First-principles data

Task: estimate the DFT-PBEsol result for cubic RbH in Fm$\bar{3}$m (in the CsH lattice) (remark: without LO-TO splitting).
Answer: highest optical phonon frequency at Γ 298 cm^-1

Task: estimate the DFT-r2SCAN result for a 2D sheet of C (remark: without LO-TO splitting).
Answer: highest optical phonon frequency at Γ 1599 cm^-1

Task: estimate the DFT-PBEsol result for Zn2Bi in I41/amd (remark: without LO-TO splitting).
Answer: highest optical phonon frequency at Γ 173 cm^-1

In experiments on KBr (Fm-3m), the highest zone-centre phonon is 115 cm⁻¹ (film, far-infrared transmission).
Q: What does DFT-PBE give for rocksalt KBr in Fm$\bar{3}$m (remark: without LO-TO splitting)?
A: The highest optical phonon frequency at Γ is 100 cm^-1.

Q: What does DFT-PBE give for rhombohedral Zn$_{2}$STe in R3m (uniaxially strained by +2.25% along [0001]) (remark: without LO-TO splitting)?
A: The highest optical phonon frequency at Γ is 270 cm^-1.

Q: What does DFT-PBEsol give for tetragonal Pd$_{5}$ZnSe in P4/mmm (remark: without LO-TO splitting)?
A: The highest optical phonon frequency at Γ is 231 cm^-1.

Q: What does DFT-PBE give for orthorhombic InGaAlP$_{3}$ in Imm2 (+1% (001) biaxial strain) (remark: without LO-TO splitting)?
A: The highest optical phonon frequency at Γ is 409 cm^-1.

Q: What does DFT-PBEsol give for hexagonal KSrCO$_{3}$F in P$\bar{6}$m2 (uniaxially strained by +0.75% along [0001]) (remark: without LO-TO splitting)?
A: The highest optical phonon frequency at Γ is 1430 cm^-1.

Task: estimate the PET-MAD-S 1.6 (machine-learned potential) result for TiPt3Si4 in Pm (remark: without LO-TO splitting).
Answer: highest optical phonon frequency at Γ 397 cm^-1

Task: estimate the MACE-MPA-0 (machine-learned potential) result for tetragonal NaLaZr$_{2}$O$_{6}$ in P4/mmm (remark: without LO-TO splitting).
Answer: highest optical phonon frequency at Γ 772 cm^-1

Experiment gives InN (F-43m) a highest zone-centre phonon of 457 cm⁻¹ (film, Raman scattering).
Q: What does DFT-PBE give for wurtzite InN in P63mc (+3% uniaxial strain along [0001]) (remark: without LO-TO splitting)?
A: The highest optical phonon frequency at Γ is 524 cm^-1.

Task: estimate the PET-OMAD-S (machine-learned potential) result for L12 Ni$_{3}$Ge (at 2 GPa) (remark: without LO-TO splitting).
Answer: highest optical phonon frequency at Γ 298 cm^-1

Experimentally, unstrained SiC (3C (zinc blende), F-43m) has a highest zone-centre phonon of 797.5 cm⁻¹ (292 K, FTIR reflectance).
Task: estimate the DFT-r2SCAN result for 3C-SiC in F$\bar{4}$3m (uniaxially strained by -1% along [001]) (remark: without LO-TO splitting).
Answer: highest optical phonon frequency at Γ 803 cm^-1

Q: What does DFT-PBE give for LiNiGa2 in Fm-3m (on the lattice of LiPtGa2) (remark: without LO-TO splitting)?
A: The highest optical phonon frequency at Γ is 338 cm^-1.

Q: What does PET-MAD-S 1.6 (machine-learned potential) give for rhombohedral LaY$_{4}$N$_{5}$ in R$\bar{3}$m (remark: without LO-TO splitting)?
A: The highest optical phonon frequency at Γ is 549 cm^-1.

Task: estimate the PET-MAD-S 1.6 (machine-learned potential) result for InGaPAs in P-4m2 (+1.5% biaxial strain in the (001) plane) (remark: without LO-TO splitting).
Answer: highest optical phonon frequency at Γ 333 cm^-1